Simulation summary

Within DFT-r2SCAN, Cs₃LuBr₆ in #225 (at a pressure of 1.5 GPa) is found to have a calculated lowest direct band-gap energy E_dir of 5.023 eV. SrSnS3 in R3m was studied in HSE06@PBE, where its calculated lowest direct band-gap energy E_dir equals 1.016 eV. HfZrS4 in P-3m1 (-0.8% uniaxial strain along [1-100]) was studied in PBE+D3(BJ), where its lattice parameter along the a axis equals 3.596 Å, its cell length c equals 11.49 Å, its density equals 5.114 g/cc, its average distance from each atom to its closest neighbor equals 2.540 Å, its shortest Zr nearest-neighbour distance equals 2.547 Å and its distance from zirconium to the furthest atom in its first coordination sphere equals 2.553 Å. Within PBE+U, Ca₂RuMnO₆ in #14 is found to have a maximum local spin moment of 3.790 μ_B. Within rev-vdW-DF2, Tl2SnTe3 in C2/m (-1.2% biaxial strain in the (001) plane) is found to have an E_strain of 1.528 meV/atom and an average of the two in-plane principal stresses (tension taken as positive) of -0.585 GPa. Within GFN1-xTB (tight binding), SnGe₇ in #146 (biaxially strained by +2.4% in the (0001) plane) is found to have an electronic DOS in a window of about ±0.2 eV centered on the Fermi energy of 0.386 states/eV per atom, an E_strain of 8.175 meV/atom and an average of the two in-plane principal stresses (tension taken as positive) of 2.270 GPa. As measured, unstrained ZrO2 (Pca21) has a volume of 11.28 Å³/atom (diffraction). ZrO₂ in #29 (biaxially strained by +2% in the (100) plane) was studied in PET-MAD-S 1.6+D3(BJ) (machine-learned potential), where its V/N equals 11.6 Å³ per atom. MgZnCl₄ in #12 (biaxially strained by -0.8% in the (100) plane) was studied in PBE+D3(BJ), where its E_strain equals 0.810 meV/atom and its average of the two in-plane principal stresses (tension taken as positive) equals -0.754 GPa.